[optB88-vdW] GeO8Si2Sn in Cmmm, under biaxial strain of -0.8% in the (001) plane: computed electronic band gap = 2.14 eV
[PBE+D3(BJ)] Al4S2SeTe in P3m1, +1.5% biaxial strain parallel to (0001), zero out-of-plane strain (remark: without LO-TO splitting): highest optical phonon frequency at Γ = 459 1/cm
[DFT-PBEsol] Zr2CN in P4/mmm, +3% biaxial strain in the (100) plane, other dimensions held: average nearest-neighbour interatomic distance = 2.340 angstrom, minimum first-shell distance around C = 2.340 angstrom, maximum first-shell C–neighbour separation r_max = 2.375 angstrom
[DFT-PBEsol] CuSe in F-43m: mass per unit volume = 5.987 g cm⁻³, average nearest-neighbour interatomic distance = 2.342 angstrom, lattice parameter a = 5.408 angstrom, mean Se-site bond distance (CN = 4) = 2.342 angstrom; vs experiment: CuSe (P63/mmc): density 5.99 g/cm³ (298 K)
[WC] ClSbSi in P3m1: mean carrier speed at the Fermi energy = 4.128 10⁵ m/s
[DFT (LDA)] WS2 in P-3m1: B0 = 68 GPa; vs experiment: WS2 (P63/mmc): bulk modulus 61 GPa
[DFT-PBE] HORb in Cmcm, under biaxial strain of +2% in the (001) plane (remark: doubtful): harmonic mean of the directional hole effective masses = 2.147 m₀
[DFT (r2SCAN)] TiW in P3m1: near-Fermi-level density of states (DOS, window half-width ≈ 0.2 eV) = 1.233 states/eV per atom
[DFT-PBE] AgBa2Sb in Fm-3m, under biaxial strain of -0.5% in the (110) plane (remark: doubtful: the gap is so narrow that the bands may be inverted): harmonic mean of the directional hole effective masses = 0.211 m₀
[DFT-PBE] ZrGeSiO6 in P2: atomic volume = 18.6 Å^3/atom
[DFT (LDA)] Pb2SSe in P4mm: B0 = 55 GPa
[DFT-PBEsol] Co2La2O3Se2 in I4/mmm, non-spin-polarized: atomic volume = 14.9 Å^3/atom; vs experiment: Co2La2O3Se2 (I4/mmm): volume 16.84 Å³/atom (300 K, diffraction)